r²SCAN run on CoPtCu [Imm2, #44] finished: formation enthalpy = -0.07 eV per atom
r²SCAN run on Cs₂PdF₃Cl [Amm2, #38] finished: lowest optical-branch frequency at the BZ center (negative for an imaginary mode) = 54.37 1/cm, mean high-frequency relative permittivity = 2.456, static refractive index n(0) averaged over directions = 1.567
PET-MAD-S 1.6 (machine-learned potential) run on Rb₂CdF₄ [I4/mmm, #139] finished: B0 = 44 GPa
GGA-PBEsol run on WPdNi₄ [F4̄3m, #216] finished: Poisson's ratio (Voigt–Reuss–Hill average) = 0.297, polycrystalline longitudinal sound velocity = 5.906 km/s, shear sound speed (polycrystalline) = 3.172 km/s, Debye characteristic temperature from elastic data = 465.0 K
HSE run on Sr₃AlO [Pm3̄m, #221] finished: formation enthalpy = -1.19 eV per atom
r2SCAN+D4 run on HP1-silicon disulfide finished: formation enthalpy = -0.82 eV per atom; vs lab value: SiS2 (Ibam): formation enthalpy = -250 kJ/mol (298 K, thermochemical tables)
MACE-MPA-0+D3(BJ) (machine-learned potential) run on sodium metaborate [C2/c, #15] finished: formation enthalpy = -2.36 eV per atom; vs lab value: NaBO2 (R-3c): formation enthalpy = -977 kJ/mol (298 K)
r²SCAN run on TiZrSnC [P6₃mc, #186] finished: N(E) within ~0.2 eV of EF = 0.420 states/eV per atom